{"compound": "monoclinic La₂Zr₂O₇", "space_group": "C2/m, no. 12", "method": "DFT-r2SCAN", "polycrystalline shear modulus in the Voigt-Reuss-Hill approximation [GPa]": 23.32, "isotropic Young's modulus in the Voigt–Reuss–Hill (VRH) scheme [GPa]": 64.90, "Poisson's ratio (Voigt–Reuss–Hill average)": 0.391, "longitudinal wave velocity of the polycrystalline aggregate [km/s]": 5.245, "polycrystalline shear wave velocity [km/s]": 2.217, "observed": "La2Zr2O7 (Fd-3m): Young's modulus = 236.2 GPa (polycrystal, 95.5% dense, pulse-echo), longitudinal speed of sound = 6.371 km/s (polycrystal, 98.75% dense, ultrasonic reflection), transverse speed of sound = 3.72 km/s (polycrystal, 98.75% dense, ultrasonic reflection); La2Zr2O7 (pyrochlore, Fd-3m): shear modulus = 94.2 GPa (ceramic, 298 K, fully dense value, ultrasonic pulse-echo), Poisson's ratio = 0.268 (298 K, ultrasonic pulse-echo)"}